Calculated properties

Calculations on Hf2SnS4Te2 [P3m1] (-0.8% biaxial strain in the (0001) plane) with rev-vdW-DF2 yield a near-Fermi-level density of states (DOS, window half-width ≈ 0.2 eV) of 0.312 states/eV per atom, a strain energy Es of 1.528 meV atom⁻¹ and an avg. in-plane stress (+ = tension) of -0.903 GPa. Calculations on Fr2HfF6 [P-3m1] with HSE06 hybrid DFT yield an a-axis lattice constant of 6.542 Å, a c-axis lattice parameter of 5.190 Å, a density of 6.375 g cm⁻³ and an average nearest-neighbor distance ⟨dNN⟩ of 2.278 Å. With r2SCAN meta-GGA, we obtain for Co4Pd5In [P4/mmm] a C13 of 147.6 GPa, a C33 of 208.0 GPa, a C44 of 92.01 GPa, a max. atomic spin moment ms of 2.223 μB, a Poisson's ratio (Voigt–Reuss–Hill average) of 0.336 and a polycrystalline longitudinal sound velocity of 4.890 km s⁻¹. Calculations on In2GaAlSb4 [Amm2] (+1% biaxial strain in the (001) plane) with DFT (PBEsol) yield a mean atomic volume of 32 Å³/atom. Calculations on Nb6MoPd [Fmmm] with DFT (PBEsol) yield a mean atomic volume of 17 Å³/atom. With r2SCAN meta-GGA, we obtain for Lu2ZnPtO6 [C2/m] a hole effective mass mh* harmonically averaged over directions of 1.597 m_0. With DFT-LDA, we obtain for Au2SiSe3 [Cmc21] (remark: doubtful: it relaxed to a cell whose proportions differ from the given one's by over 8%) a mean atomic volume of 23 Å³/atom. With DD-r2SCANH, we obtain for CsUO3Br [P21/m] (+3% uniaxial strain along [010], other dimensions held) a calculated Eg of 5.0 eV. With r2SCAN meta-GGA, we obtain for Sc4PdPt2Ga [R-3m] (+0.75% uniaxial strain along [0001]) an average lateral strain of -0.224 %. Calculations on ordered PbGe0.2Sn0.8 [R3m] with r2SCAN meta-GGA yield an enthalpy of formation of 0.1 eV atom⁻¹. Calculations on Mn2P [P63/mmc] with DFT (PBEsol) (remark: doubtful: it relaxed to a cell whose proportions differ from the given one's by over 8%) yield a calculated Eg of 0.0 eV. In the lab, Mn2P (P-62m) shows a band gap of 0 eV (a metal, no gap). Calculations on ordered In0.125Ga0.875Se0.875S0.125 [P3m1] with r2SCAN+D3(BJ) yield a hole effective mass mh* harmonically averaged over directions of 0.336 m_0.